Simulation summary

Experiment gives V4O7 (P-1) a = 5.504 Å (four-circle X-ray diffraction, on the paper's own axes). According to r2SCAN+D3, Magnéli phase V4O7 has a cell length a of 5.525 Å, a cell length b of 6.746 Å, a c lattice constant of 6.950 Å, an α of 64.44 deg, a ∠(a, c) of 70.33 deg and a lattice angle γ of 75.21 deg.
Measurements on Mn2VGa (Fm-3m) find a = 5.895 Å (polycrystal, 295 K, neutron diffraction). At the revTPSS level, Heusler Mn2VGa (Fm-3m) shows a cell length a of 5.753 Å.
At the DFT-PBEsol level, CsCdInTe3 (C2/c) shows a cell length a of 12.548 Å, a cell length b of 12.547 Å and a c lattice constant of 24.360 Å.
Experimentally, LiGaO2 (Pna21) has a = 5.395, b = 6.367, c = 5.005 Å (diffraction, on the paper's own axes). According to rVV10, LiGaO2 (Pna21) has a cell length a of 5.462 Å, a cell length b of 6.405 Å and a c lattice constant of 5.081 Å.
In the lab, MgO (Fm-3m) shows a = 4.2 Å (rock salt, powder XRD). According to vdW-DF-cx, MgO has a cell length a of 4.230 Å.
In experiments on Cr3B4 (Immm), a = 2.952, b = 2.986, c = 13.02 Å (diffraction, on the paper's own axes). According to revTPSS, Cr3B4 (Immm) has a cell length a of 2.923 Å, a cell length b of 2.887 Å and a c lattice constant of 12.948 Å.
Experimentally, Mn2B (I4/mcm) has a = 5.148, c = 4.208 Å (CuAl2 type, X-ray diffraction). At the vdW-DF2 level, tetragonal Mn2B shows a cell length a of 5.141 Å and a c lattice constant of 4.243 Å.
Measurements on VBO3 (R-3c) find a = 4.573, c = 14.32 Å (diffraction). At the DFT-PBE level, calcite-type VBO3 (R-3c) shows a cell length a of 4.637 Å and a c lattice constant of 14.662 Å.